r2SCAN meta-GGA gives tetragonal Ca2IrH5 [I4mm] a ΔH_f of -0.72 eV/atom. r2SCAN meta-GGA predicts that trigonal BaTa2O6 [P-31m] has a ΔH_f of -3.27 eV/atom. r2SCAN+rVV10 predicts that trigonal LaBiGeO6 [P312] has a ΔH_f of -2.11 eV/atom. r2SCAN meta-GGA predicts that orthorhombic Rb2ZrO3 [Cmcm] has a ΔH_f of -2.67 eV/atom. r2SCAN+rVV10 gives hexagonal LaCuPb [P63/mmc] a ΔH_f of -0.52 eV/atom. r2SCAN meta-GGA gives monoclinic Cs4CdO3 [C2/c] a ΔH_f of -1.21 eV/atom. DFT-LDA predicts that tetragonal ThOsIrAsP [P4/nmm] has a ΔH_f of -0.86 eV/atom. r2SCAN meta-GGA predicts that rhombohedral BaTiO3 [R3m] has a ΔH_f of -3.41 eV/atom. As measured, BaTiO3 (P4mm) has a formation enthalpy of -1647 kJ/mol, or -3.414 eV/atom (298 K). r2SCAN meta-GGA predicts that hexagonal LaPdIn [P-62m] has a ΔH_f of -0.89 eV/atom. r2SCAN meta-GGA gives orthorhombic Cr3AlB4 [Pmmm] a ΔH_f of -0.38 eV/atom. r2SCAN meta-GGA gives corundum-type Mg4Ta2O9 [P-3c1] a ΔH_f of -3.10 eV/atom. GGA-PBE gives NiPS [P213] a ΔH_f of -0.38 eV/atom. r2SCAN+rVV10 gives rhombohedral BaRuO5 [R32] a ΔH_f of -1.47 eV/atom. r2SCAN meta-GGA predicts that orthorhombic YPtGa [Pnma] has a ΔH_f of -1.20 eV/atom. r2SCAN meta-GGA gives orthorhombic LiLaGe [Pnma] a ΔH_f of -0.78 eV/atom. r2SCAN+D4 gives orthorhombic AlOCl [Pmmn] a ΔH_f of -2.68 eV/atom. Experimentally, AlOCl (Pmmn) has a formation enthalpy of -794.8 kJ/mol, or -2.746 eV/atom (powder, 298 K, solution calorimetry).